Simulation summary

We ran LDA on hcp In and found that its density of states within about 0.2 eV of the Fermi level is 0.436 states/eV per atom and its mean Fermi velocity is 14.56 10⁵ m/s.
We ran PBEsol on GeSiAs2O (Cc) and found that its computed smallest direct gap is 0.961 eV.
We ran SevenNet-l3i5 (machine-learned potential) on Hf₃Zr₃AlGe (R3̄) and found that its lowest optical phonon at the zone centre (negative if imaginary) is 70.80 cm⁻¹.
When AgP2SbSe6 (C2) is calculated with PBE+D3(BJ) (remark: doubtful), the hole mass (harmonic mean over directions) is 0.779 m_e.
When alpha-GeTe (R3m) is calculated with PBE, the lowest optical phonon at the zone centre (negative if imaginary) is 89.64 cm⁻¹.
When AgAlO₂ (P6₃/mmc) ((0001) biaxial strain, ε_∥ = +1.5%, ε_⊥ = 0) is calculated with PBEsol, the mean electron mass is 0.49 m_e.
We ran WC on Ge₂SbGaTe₅ (P3m1) (biaxially strained by +0.75% in the (0001) plane) and found that its density of states within about 0.2 eV of the Fermi level is 0.262 states/eV per atom.
We ran GW (G0W0 from PBE) on InBP₂ (P4̄m2) and found that its computed smallest direct gap is 1.072 eV.
When Y₃Ge₆N₁₁ (P4bm) is calculated with HSE06@PBE, the computed smallest direct gap is 4.215 eV.
When Ni₉Pt₂Pd (P4/mmm) is calculated with SevenNet-l3i5 (machine-learned potential), the elastic constant C44 is 92.33 GPa.
When Pd₃Ni₃GeSi₂ (Pm) (ε_[100] = +1.5%, uniaxial) is calculated with PBEsol, the lattice constant a is 6.303 Å, the lattice constant b is 3.347 Å, the lattice constant c is 6.266 Å, the density is 9.021 g/cm³, the mean distance to the nearest neighbour is 2.348 Å and the shortest distance from Ni to its first shell of neighbours is 2.278 Å.
We ran PBEsol on Li2ZrWO6 (R3) (remark: doubtful) and found that its mean electron mass is 1.41 m_e.
We ran PBEsol on a 2D sheet of NbSSe (-1.5% in-plane biaxial strain) (remark: doubtful) and found that its work function is 5.61 eV.
When antifluorite Rh₂P is calculated with PBEsol, the density of states within about 0.2 eV of the Fermi level is 0.310 states/eV per atom and the mean Fermi velocity is 8.757 10⁵ m/s.
We ran PBEsol on BaMnGe2 (I4/mmm) and found that its energy of formation is -0.23 eV/atom.
We ran PBE+U on Cu2FeF4 (P4122) and found that its volume is 14.6 Å³/atom.
We ran PBEsol on SrCdAsBr (Pmm2) and found that its volume is 29.8 Å³/atom.
When InGa₅N₆ (Cm) (ε_[001] = +3%, uniaxial) is calculated with LDA, the volume is 12.0 Å³/atom.
We ran PBEsol on ordered Si₀.₅Ge₀.₅ (R3m) and found that its hole mass (harmonic mean over directions) is 0.176 m_e.
When GeCdSeTe (P6̄m2) (at the lattice parameters of GeZnSeTe) is calculated with rev-vdW-DF2, the mean distance to the nearest neighbour is 2.719 Å and the mean distance from the Cd site to its 4 nearest neighbours is 2.775 Å.
We ran PBEsol on a 2D sheet of PbSe (-1.2% in-plane biaxial strain) and found that its hole mass (harmonic mean over directions) is 0.104 m_e, its energy relative to the unstrained cell is 3.745 meV/atom and its mean in-plane stress, positive in tension is -1.097 N/m.
We ran PBEsol on TaZrSi₂ (R3̄m) ((0001) biaxial strain, ε_∥ = +2%, ε_⊥ = 0) (remark: doubtful) and found that its mean Fermi velocity is 5.194 10⁵ m/s.
In the lab, unstrained K2SiF6 (cubic, Fm-3m) shows a highest zone-centre phonon of 722 cm⁻¹ (powder, infrared and INS). When cubic K2SiF6 (Fm-3m) (+1.6% uniaxial strain along [001], other dimensions held) is calculated with PBE (remark: without LO-TO splitting), the top optical phonon is 698 cm-1.
We ran PET-MAD-S 1.6 (machine-learned potential) on Zn₂GeSiN₄ (Pc) and found that its bulk modulus is 191 GPa.